DFT results

We ran rev-vdW-DF2 on an atomically thin sheet of ordered In$_{0.5}$Ga$_{0.5}$Se (space group Imm2, orthorhombic) (1 layer thick) and found that its E$_{vac}$ − E$_{CBM}$ is 4.49 eV. When a $\mathrm{Bi_{Pt}}$ center (site 5 of 5) in ordered PtSe$_{1.8}$Te$_{0.2}$ (space group P1, triclinic) (on 1 of 10 sublattice sites) is calculated with hybrid DFT (HSE06) (remark: doubtful: it includes the strain energy of another functional's geometry), the energy of substitution is 1.76 eV. We ran r2SCAN+rVV10 on a $\mathrm{Vac_{Sc}}^{0}$ center in Co$_6$Sc$_2$B (space group Fm$\bar{3}$m, cubic) (36-atom cell, μ$_i$ = μ$_i$(pure element)) (remark: doubtful: the cells may be in different spin or electronic states, so their differences needn't come from the stated change) and found that its defect formation enthalpy ΔH$_f$ is 1.28 eV. We ran DFT (r2SCAN) on the (11-20) surface of LaAlSi2 (space group P-3m1) (6.2 Å film) and found that its WF is 3.82 eV. Experimentally, Ga2BaB2O7 (Cmcm) has a volume of 12.36 Å³/atom (diffraction). When Ga$_2$BaB$_2$O$_7$ (space group R32, rhombohedral) is calculated with DFT (r2SCAN), the atomic volume is 15.7 Å³ per atom. When the (110) surface plane of AuNbZr$_2$ (space group P4/mmm, tetragonal) (4.8 Å thick film) is calculated with HSE03, the calculated band gap is 0.00 eV. When SnSc$_4$GeO$_4$ (space group Cmmm, orthorhombic) is calculated with DFT (r2SCAN), the E$_f$ is -2.64 eV/atom. We ran DFT-LDA on the (100) surface plane of Pd$_2$HfSi$_2$ (space group I4/mmm, tetragonal) (7.8 Å thick film) and found that its density of states within about 0.2 eV of the Fermi energy is 0.662 states/eV per atom. When Rb substituting for Cs in Cs2Sb2Al2O7 (space group P-3m1) (1 in 6) is calculated with hybrid DFT (HSE06), the calculated widest band gap in the vicinity of the Fermi level is 4.717 eV and the calculated highest occupied to lowest unoccupied eigenvalue gap is 4.717 eV. We ran r2SCAN-L on a $\mathrm{Hf_{Ti}}$ center (site 1 of 3) in Rh$_3$Ti$_5$ (space group P4/mmm, tetragonal) (on 1 of 20 sublattice sites) and found that its density of states within about 0.4 eV of the Fermi energy is 0.830 states/eV per atom. When a neutral Mo vacancy in Ti2Mo2C3 (space group R-3m) (28-atom cell) is calculated with v2-sregTM, the density of states within about 0.4 eV of the Fermi energy is 0.385 states/eV per atom. When AlGa$_4$In$_3$N$_8$ (space group P3m1, trigonal) is calculated with hybrid DFT (HSE06), the calculated widest band gap in the vicinity of the Fermi level is 1.284 eV and the calculated highest occupied to lowest unoccupied eigenvalue gap is 1.284 eV. When a $\mathrm{Te_{I}}$ center in ZnBeI$_4$ (space group C2, monoclinic) (on 1 of 24 sublattice sites) is calculated with r2SCAN+D4 (remark: doubtful: it includes the strain energy of another functional's geometry), the energy of substitution is 1.81 eV. We ran hybrid DFT (HSE06) on ordered Ga$_{0.625}$Al$_{0.375}$P (space group Pm, monoclinic) and found that its calculated widest band gap in the vicinity of the Fermi level is 2.237 eV and its calculated highest occupied to lowest unoccupied eigenvalue gap is 2.237 eV. When a sheet of SnGeSSe3 (space group P21/m) (1 layer) is calculated with HSE06+D3, the E$_{vac}$ − E$_{VBM}$ is 6.40 eV. When the (0001) surface plane of Co$_2$Si$_3$ (space group P$\bar{3}$m1, trigonal) (18.5 Å thick film) is calculated with DFT (r2SCAN), the surface energy σ is 1.58 J/m^2.